Simulation summary

| Formula | Symmetry | Case | experiment | Functional | Remark | Result |
|---|---|---|---|---|---|---|
| monoclinic ordered CuIn$_{0.5}$Al$_{0.5}$O$_2$ | P2/m | -2.4% equibiaxial strain in (001) | - | PBE | - | hole eff. mass (directional harmonic avg.) 1.099 m0; strain-induced change in total energy 11.69 meV/atom; mean biaxial stress (tension positive) -6.388 GPa |
| tetragonal YNi$_2$B$_2$C | I4/mmm | P = 6 GPa | - | PBE | - | change in cell volume -3.038 % |
| LiTaP3O10H | C2 | - | - | PBEsol | - | volume 13.9 Å³ per atom |
| CdZnSSe | P3m1 | +3.6% uniaxial strain along [0001] | - | LAK | - | average electron effective mass 0.17 m0 |
| monoclinic ordered Hf$_{0.5}$Zr$_{0.5}$SnS$_4$ | C2/m | - | - | HSE03 | - | theoretical VBM–CBM gap 0.98 eV |
| rhombohedral ZrMoMn$_2$Ru$_4$ | R$\bar{3}$m | -1.5% equibiaxial strain in (0001) | - | PBEsol | - | mean density of states in a window of roughly ±0.2 eV centred on E$_F$ 0.735 states/eV per atom; electron spin polarization in an energy window around E$_F$ 55.80 %; maximum atom-resolved spin moment 3.211 Bohr magnetons; strain-induced change in total energy 9.398 meV/atom; mean biaxial stress (tension positive) -6.637 GPa |
| trigonal ordered InSe$_{0.75}$S$_{0.25}$ | P3m1 | - | - | r²SCAN+D3(BJ) | - | average electron effective mass 0.15 m0 |
| Ag2PbGeTe4 | Ama2 | -1.6% biaxial strain in the (001) plane | - | PBEsol | - | strain-induced change in total energy 2.243 meV/atom; mean biaxial stress (tension positive) -0.719 GPa |
| cubic perovskite CsGeCl$_3$ | - | - | CsGeCl3 (R3m): highest zone-centre phonon = 237 cm⁻¹ (powder, unpolarised Raman) | PBEsol | without LO-TO splitting | maximum zone-center phonon frequency (no LO-TO splitting) 114 cm^-1 |
| tetragonal Ba$_2$NbSnO$_6$ | P4/mmm | - | - | MACE-MPA-0 (machine-learned potential) | - | volume 14.8 Å³ per atom |
| trigonal SnTiSSe$_3$ | P3m1 | - | - | PET-MAD-S 1.6+D3(BJ) (machine-learned potential) | - | bulk modulus B 39 GPa |
| triclinic BaFeV$_3$O$_{10}$ | P$\bar{1}$ | - | - | r2SCAN | - | maximum atom-resolved spin moment 3.950 Bohr magnetons |
| Bi2As2Se3Te3 | Cm | - | - | PET-OMat-S+D3(BJ) (machine-learned potential) | - | lowest zone-center optical phonon frequency (negative if imaginary) 24.69 cm^-1 |
| monoclinic InLiO | C2/m | - | - | PBE | without LO-TO splitting | maximum zone-center phonon frequency (no LO-TO splitting) 627 cm^-1 |
| HgZn3S4 | Pm | +3% biaxial strain in the (010) plane | - | PBEsol | - | lowest zone-center optical phonon frequency (negative if imaginary) 35.04 cm^-1 |
| hexagonal NbSiC$_2$ | P6$_3$mc | - | - | PBE | - | mean density of states in a window of roughly ±0.2 eV centred on E$_F$ 0.446 states/eV per atom |